First-principles data

Calculations on the point defect Zn_Al (site 2 of 3) in Al₅InN₄As₂ (space group R3) (1 out of 10) with DD-RSH-CAM (remark: doubtful) yield a calculated largest E_g near the Fermi energy of 0.803 eV and a net spin magnetisation per cell of 1 Bohr magnetons.
With HSE06+D3(BJ), we obtain for Zr₃S₂Se₄ (space group P3m1) a calculated largest E_g near the Fermi energy of 0.815 eV and a calculated gap between the highest occupied and lowest unoccupied levels of 0.815 eV.
Calculations on the point defect Bi_Pb (site 3 of 3) in CdPb₅S₆ (space group C2/m) (1 out of 15) with r2SCAN meta-GGA yield a calculated largest E_g near the Fermi energy of 1.079 eV and a calculated gap between the highest occupied and lowest unoccupied levels of 0.000 eV.
Calculations on the point defect Hf_La in IrLaH₆ (space group R3̄m) (1 out of 4) with GGA-PBEsol yield a calculated largest E_g near the Fermi energy of 1.393 eV and a calculated gap between the highest occupied and lowest unoccupied levels of 0.000 eV.
Experimentally, Ga2Se3 (Cc) has a band gap of 2.28 eV (optical absorption edge). Calculations on monoclinic digallium triselenide with r2SCANh yield a calculated largest E_g near the Fermi energy of 2.209 eV and a calculated gap between the highest occupied and lowest unoccupied levels of 2.209 eV.
Calculations on Sn substituting for Ga in AlGaN2 (space group P3m1) (1 in 9) with TPSS yield a calculated largest E_g near the Fermi energy of 2.315 eV and a calculated gap between the highest occupied and lowest unoccupied levels of 0.000 eV.
With r2SCAN+SOC, we obtain for the neutral point defect Va_S (next to 1 Mo and 2 Zr) in a sheet of MoWZrS₆ (periodic cell with 27 atoms) a calculated largest E_g near the Fermi energy of 0.571 eV and a calculated gap between the highest occupied and lowest unoccupied levels of 0.000 eV.
With HSE06 hybrid DFT, we obtain for the neutral point defect Va_In (site 6 of 6) in In₆ZnGeN₈ (space group Pm) (periodic cell with 32 atoms) a calculated largest E_g near the Fermi energy of 1.105 eV, a calculated gap between the highest occupied and lowest unoccupied levels of 1.105 eV, a net spin magnetisation per cell of 3 Bohr magnetons and a largest single-site spin moment (m_max) of 0.681 Bohr magnetons.
Measurements on undoped As2Se3 (amorphous) find an optical gap of 1.8 eV (bulk glass). Calculations on the point defect Co_As (3-fold site) in arsenic(III) selenide (space group C2/m) (1 out of 12) with DFT-LDA yield a calculated largest E_g near the Fermi energy of 0.208 eV and a calculated gap between the highest occupied and lowest unoccupied levels of 0.208 eV.
With HSE06+D3(BJ), we obtain for the neutral point defect Va_Te (site 1 of 3) in Sb₂STe₂ (space group P1̄) (periodic cell with 30 atoms) a calculated largest E_g near the Fermi energy of 0.497 eV and a calculated gap between the highest occupied and lowest unoccupied levels of 0.497 eV.
Calculations on RaPo3 (space group P4/mbm) with DD-RSH-CAM yield a calculated largest E_g near the Fermi energy of 1.112 eV and a calculated gap between the highest occupied and lowest unoccupied levels of 1.112 eV.
With HISS, we obtain for the point defect Zn_Cu in spinel GeCu₂O₄ (space group I4₁/amd) (1 out of 8) (remark: not the ground state) a calculated largest E_g near the Fermi energy of 4.182 eV, a calculated gap between the highest occupied and lowest unoccupied levels of 4.182 eV, a net spin magnetisation per cell of 7 Bohr magnetons and a largest single-site spin moment (m_max) of 0.794 Bohr magnetons.